First-principles data

RhNaF6 (R-3); SevenNet-0 (machine-learned potential); formation energy: -1.72 eV per atom
Zn2Pb3Te5 (I-4m2); LDA (remark: doubtful: the gap is so narrow that the bands may be inverted); directionally averaged hole effective mass (harmonic mean): 0.366 m₀
MgSb2O6 (C2/m); r2SCAN+D3(BJ); theoretical lowest direct band-gap energy E_dir: 2.158 eV; vs experiment: MgSb2O6 (P42/mnm): band gap = 4.05 eV (powder, UV-vis diffuse reflectance)
TiIrCoAl (F-43m), on the lattice of HfIrCoAl; TPSS; net magnetization: 0.25 Bohr magnetons per atom
InAlNa2H8 (Amm2); PBEsol; bulk modulus B_0: 14 GPa
CuAg2Si (P4/mmm); rSCAN; DOS near E_F (about ±0.2 eV): 0.305 states/eV per atom; mean Fermi speed: 9.701 10⁵ m/s
Sc2C (P-3m1), (0001) biaxial strain, ε = +0.5%; r2SCAN; lowest optical phonon frequency at Γ (imaginary shown as negative): 202.4 1/cm
AgYS2 (C2); PET-OMat-S+D3(BJ) (machine-learned potential); volume: 21.4 Å3/atom
C2ZnN2S2 (P21/c); HSE06+D3(BJ); theoretical lowest direct band-gap energy E_dir: 4.353 eV
ZrBaN2 (P4/nmm); r2SCAN; cell length a: 4.170 Å; cell parameter along the c axis: 8.402 Å; volumetric mass density: 5.831 g/cm³; ⟨d_NN⟩: 2.236 Å; shortest bond length from N to its first coordination sphere: 1.991 Å; longest N–neighbour distance in the first coordination sphere: 2.211 Å; vs experiment: a = 4.161, c = 8.392 Å (powder, diffraction)
Pt2Tl4S2TeSe (Cm); PET-OMAD-S (machine-learned potential) (remark: without LO-TO splitting); maximum zone-center phonon frequency (no LO-TO splitting): 306 1/cm
Sc2InAlN4 (P4mm); PBEsol (remark: doubtful: two programs disagree under PBEsol); lowest optical phonon frequency at Γ (imaginary shown as negative): -74.68 1/cm
Y2HfO5 (C2/c); HSE06; theoretical band gap: 6.25 eV
MgSr2BN3 (P4/mmm); r2SCAN; directionally averaged hole effective mass (harmonic mean): 0.891 m₀
MoAlOCl4 (C2), on the lattice of MoTlOCl4; r2SCAN; DOS near E_F (about ±0.2 eV): 0.079 states/eV per atom; spin polarization near the Fermi level: 100 %; largest local magnetic moment (spin contribution): 1.910 μ_B
InSc5N6 (Pmmm); PBEsol; theoretical band gap: 0.34 eV